Calculated properties

| Formula | Space group | System | expt. | Functional | Result |
|---|---|---|---|---|---|
| C2 N5 Ti6 Zr1 | Cm | -2% uniaxial strain along [010] | - | LDA | near-Fermi-level density of states (DOS, window half-width ≈ 0.4 eV) 0.337 states/eV per atom |
| Al2 Mg1 O6 Sn1 | P-3m1 | at 3 GPa | - | r²SCAN+D3(BJ) | median of the energy distribution of optical transitions 10.84 eV |
| FeAl | Pm-3m | +0.8% biaxial strain in the (111) plane | unstrained FeAl (Pm-3m): band gap 0 eV (metallic, no gap) | rev-vdW-DF2 | calculated Eg 0.00 eV |
| Fe1 Mn2 Sn1 | P4/mmm | - | - | LDA | M_orb for the most magnetic atomic species 0.039 μB |